We ran r2SCAN+D3(BJ) on Ge2N4Si (I-42d) and found that its mean electronic relative permittivity is 4.992.
When a (0 1 0)-oriented AlGa2InS6 surface (Cm) (3.7 Å thick film) is calculated with HSE06@PBE, the ionization potential is 6.39 eV.
We ran r2SCAN on a neutral Ir vacancy in RhIrO4 (Cmmm) (24-atom cell) and found that its density of states within about 0.4 eV of the Fermi level is 0.612 states/eV per atom.
When InGaSe2 (P-3m1) is calculated with PBE+D3(BJ), the elastic constant C13 is 10.71 GPa, the elastic constant C33 is 37.49 GPa, the elastic constant C44 is 8.79 GPa and the Poisson's ratio (Hill average) is 0.261.
As measured, Sb2SnTe4 (R-3m) has a volume of 31.94 Å³/atom (diffraction). We ran rVV10 on Sb2SnTe4 (R-3m) and found that its volume is 33.7 Å³ per atom.
We ran PBE+D3(BJ) on S7SeSn3Ti (Cm) and found that its formation energy is -0.68 eV per atom.
We ran PBE on Ti3W (Fm-3m) and found that its calculated band gap is 0.00 eV.
We ran PBEsol on a (11-20)-oriented ClFSr surface (P6_3/mmc) (8.2 Å thick film) and found that its surface energy is 0.53 J/m².